Calculated properties

orthorhombic BNb2SiTa in #63 by GGA-PBE => volume 15 Å³ per atom
pyrite-type CdSe2 by HSE06 => calculated bandgap 1.5 eV
I-Cu2Se4W by HSE06, on the structure from HSEsol, of the electrons alone, at long wavelengths => HSE06 refractive index 2.499, optical birefringence from the HSE06 hybrid functional 0.340
CsTiF4 in P4/mmm by r²SCAN => formation energy per atom -3.5 eV per atom
K2Pt4Ge2F in R-3m by r²SCAN => volume 20 Å³ per atom
orthorhombic La2Mn3P4 in #72 by r²SCAN => formation energy per atom -1.1 eV per atom
tetragonal AgCl2 in #84 by HSE06 => calculated bandgap 1.7 eV
orthorhombic CuGeO3 in #62 by r²SCAN => volume 11 Å³ per atom; vs experiment: CuGeO3 (Pmma): volume = 11.98 Å³/atom (diffraction)
tetragonal InKTe2 in #140 by DD-r2SCANH with spin-orbit coupling => bandgap difference (lowest direct − fundamental, DD-r2SCANH) 0.38 eV
trigonal MnO2 in #162 by r2SCAN+U => maximum local moment m_max 2.58 μ_B, magnetization 0.00 T, magnetic energy difference ΔE = E_other − E_FM (lowest-energy other order) -29 meV per magnetic atom; vs experiment: MnO2 (rutile, P42/mnm): ordered moment = 2.34 μB (for Mn, neutron scattering)
orthorhombic Na2O5Si2 in #37 by r²SCAN => magnetic moment per atom 0.0 μB per atom
NiP in Pbca by r²SCAN => density ρ 5.96 g cm⁻³, E_coh 4.49 eV per atom, electronic DOS g(E_F) 0.293 per eV per atom
rhombohedral Mn2Mo2O9 in #148 by r2SCAN+U => magnetic moment per atom 0.0 μB per atom
orthorhombic CuGa2Li7 in #74 by GGA-PBE => formation energy per atom -0.2 eV per atom
tetragonal AgGaS4Si in #82 by PBEsol, at 300 K with vibrations => mean atomic volume at T = 300 K from the PBEsol functional with lattice vibrations 21.62 Å³ per atom
hexagonal BSiZr in #194 by r²SCAN => magnetic moment per atom 0.0 μB per atom